First-principles data

GFN1-xTB (tight binding) run on SnGeSi14 (space group P-4m2) finished: calculated gap between filled and empty levels = 0.065 eV
PBE run on ordered Sr0.5Ba0.5H2 (space group P4/mmm), neutral H vacancy (VH), 24-atom cell, from the pure elements finished: defect formation energy = 0.76 eV
PBE run on BaSrHfTiO6 (space group F-43m), neutral Sr-on-Hf antisite, 40-atom cell (remark: doubtful: the moment doesn't fit the electron count, so bands are partly filled on this k-mesh) finished: net spin moment of the cell = 1.241 μB, largest spin moment on one atom = 0.124 μB
PBEsol run on α-elemental iron, substitutional Ti impurity (TiFe), 1 in 32 (remark: doubtful) finished: lattice constant a = 2.795 Å, mean distance from the doped site to its 8 nearest neighbours = 2.456 Å, change in volume per atom = 1.045 %
PBEsol run on Ti5CP4 (space group C2/m), neutral P vacancy (site 1 of 2), 30-atom cell finished: density of states within about 0.4 eV of the Fermi level = 0.539 states/eV per atom
PW91 run on aluminium arsenide (AlAs), (110) facet, 12.2 Å film (remark: doubtful: it includes the strain energy of another functional's geometry) finished: surface energy = 0.72 J/m²
PBE run on rhombohedral lithium metaniobate (space group R3c), Pb-on-Li substitution (PbLi), 1 in 8 finished: lattice constant a = 5.335 Å, lattice constant c = 13.95 Å, mean distance from the doped site to its 6 nearest neighbours = 2.522 Å, change in volume per atom = 5.421 %
GFN1-xTB (tight binding) run on Co2IrPtNi4Si8 (space group Pm) (remark: doubtful: it relaxed to a cell whose proportions differ from the given one's by over 8%) finished: shear modulus (Hill average) = 50.06 GPa, Young's modulus (Hill average) = 132.6 GPa, highest zone-centre vibration of the computed cell = 361.0 cm⁻¹, energy of mixing from CoPtNi2Si4 and CoIrNi2Si4 in the P21/m structure = -2.892 meV/atom, Poisson's ratio (Hill average) = 0.325, longitudinal speed of sound in a polycrystal = 5.171 km/s
PBEsol+D3(BJ) run on zinc-blende CdS (space group F-43m) finished: volume = 24.4 Å³ per atom [measured: volume = 24.81 Å³/atom (diffraction)]
PBEsol run on Re3Ir (space group I4/mmm), neutral Re vacancy (VRe) (site 2 of 2), 32-atom cell finished: density of states within about 0.4 eV of the Fermi level = 0.796 states/eV per atom
r2SCAN run on ordered Ga0.5Al0.5As (100) (space group Pmn2_1), 10.1 Å film finished: ionization potential = 5.40 eV
GFN1-xTB (tight binding) run on ordered In0.75Ga0.25N (space group P-43m) finished: bulk modulus = 81 GPa
PBE run on yttrium monoaluminate (YAlO3) (space group R32), neutral Y-on-Al antisite defect (YAl), 40-atom cell, from the pure elements (remark: doubtful: it includes the strain energy of another functional's geometry) finished: defect formation energy = -1.40 eV
PBEsol run on Sc2AlN3 (space group P-3m1), (10-10) surface, 5.4 Å film finished: electron affinity = 3.19 eV
PBE run on InScO3 (space group R3c), (11-20) surface, 8.2 Å film finished: electron affinity = 4.57 eV
PBE+D3(BJ) run on Hf3Se5Te (space group Cm), atomically thin sheet, 2 layers finished: cleavage energy = 0.44 J/m²
PET-OMat-S (machine-learned potential) run on CuAgBr2 (space group P-4m2), neutral Br vacancy (VBr), 32-atom cell, from the pure elements finished: defect formation energy = 1.73 eV
LDA run on ordered InSb0.75As0.25 (space group P-43m), neutral As vacancy (VAs), 32-atom cell, from the pure elements (remark: doubtful: it includes the strain energy of another functional's geometry) finished: defect formation energy = 2.85 eV
LDA run on ordered In0.5Al0.5N (100) (space group Pna2_1), 8.6 Å film finished: ionization potential = 5.57 eV
rVV10 run on ordered W0.5Mo0.5Te1.25S0.25Se0.5 (space group Cm) finished: calculated widest gap near the Fermi level = 0.674 eV, calculated gap between filled and empty levels = 0.674 eV
SevenNet-l3i5+D3(BJ) (machine-learned potential) run on BiSbSe2Te (space group R-3m) (remark: without LO-TO splitting) finished: top optical phonon = 185 cm⁻¹ [measured: BiSbSe2Te (alloy, R-3m): highest zone-centre phonon = 186.6 cm⁻¹ (5 K, Raman)]
PBE+D3(BJ) run on WMoS4 (space group Pm), sheet, 2 layers finished: cleavage energy = 0.56 J/m²
PBEsol run on ordered Sn0.5Ge0.5O2 (001) (space group I4_1/a), 5.4 Å film finished: surface energy = 0.80 J/m²
PET-OMat-S (machine-learned potential) run on L12 Fe3Ni (111), 4.0 Å film finished: surface energy = 2.14 J/m²
PBEsol run on Ti2AlC MAX phase (space group P63/mmc) finished: lattice constant a = 3.038 Å, lattice constant c = 13.64 Å, density = 4.104 g/cm³, mean distance to the nearest neighbour = 2.285 Å, shortest distance between two atoms = 2.090 Å [measured: a = 3.04 Å (Cr2AlC type), density = 4.11 g/cm³ (theoretical density from lattice parameters)]
vdW-DF-cx run on BiPd (space group P6_3/mmc), Sb-on-Bi substitution (SbBi), 6.25% Sb finished: density of states within about 0.4 eV of the Fermi level = 0.484 states/eV per atom
HSE06 run on ScAl3O6 (space group R3), Ca-on-Sc substitution (CaSc), 1 in 4 finished: calculated widest gap near the Fermi level = 6.410 eV, calculated gap between filled and empty levels = 0.000 eV, net spin moment of the cell = 1 μB, largest spin moment on one atom = 0.146 μB
MACE-MPA-0+D3(BJ) (machine-learned potential) run on Sb2SeTe2 (space group Cm) finished: energy of formation = -0.19 eV per atom
PBE0 run on La2O3 (space group P6/mmm), N substituting for O, 1 in 18 finished: calculated gap between filled and empty levels = 3.138 eV, net spin moment of the cell = 1 μB, largest spin moment on one atom = 0.545 μB
PBE+D3(BJ) run on ordered W0.5Mo0.5S1.25Te0.75 (space group Cm), atomically thin sheet, 2 layers finished: cleavage energy = 0.50 J/m²
PBEsol run on ZrSe2 (space group P21/c) finished: lattice constant a = 6.290 Å, lattice constant b = 6.667 Å, lattice constant c = 6.561 Å, density = 6.078 g/cm³, mean distance to the nearest neighbour = 2.648 Å, β of the conventional cell = 98.29 ° [measured: ZrSe2 (P-3m1): density = 5.47 g/cm³]
PET-MAD-S 1.6 (machine-learned potential) run on Ag2CdSn (space group P21/m), (010) surface, 9.6 Å film finished: surface energy = 0.64 J/m²